DFT results

## body-centered cubic Rh
r2SCAN-L results
total magnetic moment per atom: 0.60 Bohr magnetons per atom

## CaFe₂NSi₂ (I4/mmm)
LDA results
total magnetic moment per atom: 0.44 Bohr magnetons per atom

## Ni₂PdPt (Cmmm)
PBEsol results
total magnetic moment per atom: 0.54 Bohr magnetons per atom

## corundum-type O₃V₂
HSE06 results
total magnetic moment per atom: 0.80 Bohr magnetons per atom

## NNd₃Sr (Pm3̄m)
HISS results
remark: doubtful: the cells may be in different spin or electronic states, so their differences needn't come from the stated change
total magnetic moment per atom: 2.26 Bohr magnetons per atom

## Co₂PdPt (P4/mmm)
PBEsol results
total magnetic moment per atom: 1.12 Bohr magnetons per atom

## CaCo₂O₆ (P3̄1m), +2.25% axial strain along [112̄0] at fixed cross-section
HSE06 results
total magnetic moment per atom: 0.44 Bohr magnetons per atom

## L12 CoNi₃, +2.4% biaxial strain parallel to (001)
r2SCAN+rVV10 results
remark: doubtful: the cells may be in different spin or electronic states, so their differences needn't come from the stated change
total magnetic moment per atom: 1.05 Bohr magnetons per atom
experiment: unstrained CoNi3 (alloy, Fm-3m): saturation moment per atom 0.9625 μB (magnetic induction)

## AlFe₂Pd₂ (R3̄m)
r2SCAN+rVV10 results
total magnetic moment per atom: 1.24 Bohr magnetons per atom

## CoF₆Pb (R3̄)
r2SCAN results
total magnetic moment per atom: 0.38 Bohr magnetons per atom

## Cu₂NiSe₄Si (Fmm2)
r2SCAN results
total magnetic moment per atom: 0.00 Bohr magnetons per atom

## Co₂FeSi (Fm3̄m), +1.5% biaxial strain parallel to (001)
WC results
total magnetic moment per atom: 1.31 Bohr magnetons per atom
experiment: unstrained Co2FeSi (Heusler L2_1, Fm-3m): saturation moment per atom 1.5 μB (low temperature magnetometry)

## MnIn (Pm-3m)
LDA results
remark: not the ground state
total magnetic moment per atom: 1.38 Bohr magnetons per atom

## C₂Fe (Cmmm), lattice fixed to that of FeB₂
PBEsol results
total magnetic moment per atom: 0.16 Bohr magnetons per atom

## CCrN₂W₂ (C2), at p = 5 GPa
PBEsol+SOC results
total magnetic moment per atom: 0.17 Bohr magnetons per atom

## B₈Mn₃W (Fmmm)
HISS results
total magnetic moment per atom: 0.95 Bohr magnetons per atom

## As₂EuMg₂ (P3̄m1), -0.5% biaxial strain parallel to (0001)
PBEsol results
total magnetic moment per atom: 1.40 Bohr magnetons per atom

## B20 MnSi (P213), +2.25% biaxial strain in the (001) plane, other dimensions held
v2-sregTM results
total magnetic moment per atom: 0.94 Bohr magnetons per atom
experiment: unstrained MnSi (cubic B20, P213): saturation moment per atom 0.2 μB (single crystal, SQUID magnetometry)

## Mn₄NiPt₃ (P4/mmm)
HISS results
total magnetic moment per atom: 2.38 Bohr magnetons per atom

## Al₃Fe₂Mn (P4/mmm)
PBEsol+SOC results
total magnetic moment per atom: 0.52 Bohr magnetons per atom

## CuO₇P₂Zn (P1)
HISS results
total magnetic moment per atom: 0.09 Bohr magnetons per atom

## CuO₅Se₂ (C2/c)
rVV10 results
remark: not the ground state
total magnetic moment per atom: 0.12 Bohr magnetons per atom

## Ag2Rh3Zn (P4/mmm)
PBEsol results
total magnetic moment per atom: 0.12 Bohr magnetons per atom

## MnFeTe2 (P-4m2)
HSE06 results
total magnetic moment per atom: 1.71 Bohr magnetons per atom